Crystal, Space group, System, Theory, Result, lab value
Ti2VB6, R-3m, -, PET-OMAD-S (machine-learned potential), "speed of sound (shear waves, polycrystal) 7.155 km/s; θD from the mean sound velocity 1161 K", -
cubic perovskite CsGeBr3, -, with the lattice vectors of CsCdBr3, DFT-PBE, electron band mass 0.14 mₑ, -
SrAg2Sn2, I4/mmm, -, DFT-PBEsol, average volume per atom 24.8 Å3/atom, volume 25.58 Å³/atom (diffraction)
cubic diamond (C), -, +1% equibiaxial strain in (001), DFT-r2SCAN, theoretical minimum direct band gap 5.585 eV, "unstrained C (diamond, Fd-3m): smallest direct gap 7.02 eV (single crystal, 295 K, reflectance)"
wurtzite ZnO, -, -, DFT (LDA), average volume per atom 11.2 Å3/atom, "volume 11.90 Å³/atom (293 K, diffraction)"
hcp Ca, P63/mmc, started as hcp, DFT (LDA), average volume per atom 37.6 Å3/atom, Ca (Fm-3m): volume 43.34 Å³/atom (diffraction)
defect chalcopyrite HgAl2Se4, I-4, -, PET-OMAD-S (machine-learned potential), average volume per atom 25.3 Å3/atom, volume 24.99 Å³/atom (diffraction)
BaSrO2, P4/mmm, -, DFT-PBE, theoretical bandgap 2.16 eV, -
TiRhAl2, P3m1, -, DFT-r2SCAN, single-crystal elastic constant C13 104.3 GPa; single-crystal elastic constant C33 260.1 GPa; single-crystal elastic constant C44 66.50 GPa; unscreened plasma energy averaged over polarisation directions 3.768 eV; Drude plasma frequency for light polarized in the basal plane 4.022 eV; Drude plasma energy ħω_p along the c axis 3.201 eV, -
fcc Ir, Fm-3m, "biaxially strained by +3% in the (001) plane, cell otherwise fixed", GFN1-xTB (tight binding), strain energy per atom 39.23 meV atom⁻¹; direction-averaged in-plane stress σip (positive for tension) 12.36 GPa, -
CsCl-type PdCu, -, -, SevenNet-0 (machine-learned potential), average volume per atom 13.7 Å3/atom, volume 13.34 Å³/atom (diffraction)
cubic Li2S, -, under 5 GPa pressure, DFT-PBE, average volume per atom 14.0 Å3/atom, Li2S (Fm-3m) at ambient pressure: volume 15.62 Å³/atom (diffraction)
YGaN2, P-4m2, -, PET-OMat-S+D3(BJ) (machine-learned potential), formation energy per atom -0.95 eV per atom, -
ScYAlN3, P3m1, -, DFT-PBEsol, calculated density 5.000 g/cm³; mean nearest-neighbour distance 2.209 Å; lattice parameter a 3.178 Å; unit cell dimension c 7.701 Å; avg. NN distance at the Y site (6 neighbors) 2.341 Å, -
CaPd2As2, I4/mmm, -, DFT-PBEsol, mean density of states in a window of roughly ±0.2 eV centred on EF 0.363 states/eV per atom; VRH shear modulus G 30.63 GPa; Young's modulus (Voigt–Reuss–Hill average) 83.43 GPa; single-crystal elastic constant C11 149.7 GPa; single-crystal elastic constant C12 56.26 GPa; single-crystal elastic constant C13 86.18 GPa, -
VNbC2, P-6m2, -, DFT-PBEsol, basal-plane ρλ 10.59 10⁻¹⁶ Ω m²; ρλ along the c-axis 5.686 10⁻¹⁶ Ω m², -
A15 Nb3Ir, -, with the lattice vectors of Nb3Au, DFT-PBE, mean density of states in a window of roughly ±0.2 eV centred on EF 0.663 states/eV per atom, -
GaBP2, R3m, -, GW (G₀W₀@PBEsol), theoretical minimum direct band gap 1.960 eV, -
rock-salt ZrN, Fm-3m, -, DFT-PBEsol, bulk resistivity at room temperature 11.3 μΩ cm, resistivity 21.1 μΩ cm (cubic)
IrPdSi2, P4/mmm, -, PET-OMat-S (machine-learned potential), bulk elastic modulus 178 GPa, -
marcasite-type FeSe2, -, -, DFT-PBEsol, "VRH shear modulus G 102.9 GPa; Young's modulus (Voigt–Reuss–Hill average) 247.6 GPa; ν (Hill average) 0.203; polycrystalline longitudinal sound velocity 6.096 km/s; speed of sound (shear waves, polycrystal) 3.720 km/s", -
ScS, P63/mmc, -, DFT-PBEsol, "mean ρ0 × λ over crystal directions 13.43 10⁻¹⁶ Ω m²; basal-plane ρλ 16.43 10⁻¹⁶ Ω m²; ρλ along the c-axis 9.841 10⁻¹⁶ Ω m²; ν (Hill average) 0.241; polycrystalline longitudinal sound velocity 7.365 km/s; speed of sound (shear waves, polycrystal) 4.304 km/s", -
ordered Zr0.75Ti0.25C, Pm-3m, -, DFT-PBEsol, bulk elastic modulus 238 GPa, -
fcc Pd, -, -, WC, mean density of states in a window of roughly ±0.2 eV centred on EF 2.115 states/eV per atom; mean carrier speed at the Fermi energy 2.956 10⁵ m/s; unscreened plasma energy averaged over polarisation directions 7.460 eV; mean ρ0 × λ over crystal directions 4.087 10⁻¹⁶ Ω m², "plasma energy 5.67 eV (from infrared Drude fit, optical)"